Computed values

RuNaTeO6 in R3, No. 146 by r2SCAN meta-GGA -> atomic volume 11.6 Å^3/atom
KH2PO3S in Cm by r2SCAN0 -> atomic volume 14.2 Å^3/atom; vs observed: volume 14.40 Å³/atom (293 K, diffraction)
BiLaBa2O6 in P21/c, No. 14 by r2SCAN meta-GGA -> atomic volume 17.1 Å^3/atom
Cr2Cs2Cl5F in Cc, No. 9 by r2SCAN+U -> atomic volume 27.2 Å^3/atom
UBeBa2O6 in Fm-3m, No. 225 by r2SCAN+U -> atomic volume 13.5 Å^3/atom
V3N2 in R-3 by DFT (PBE) -> atomic volume 10.0 Å^3/atom
Cu2MgS2 in P-3m1 by r2SCAN meta-GGA -> atomic volume 15.4 Å^3/atom
CoNi3O4 in Pm-3m, No. 221 by r2SCAN+U+rVV10 -> atomic volume 9.2 Å^3/atom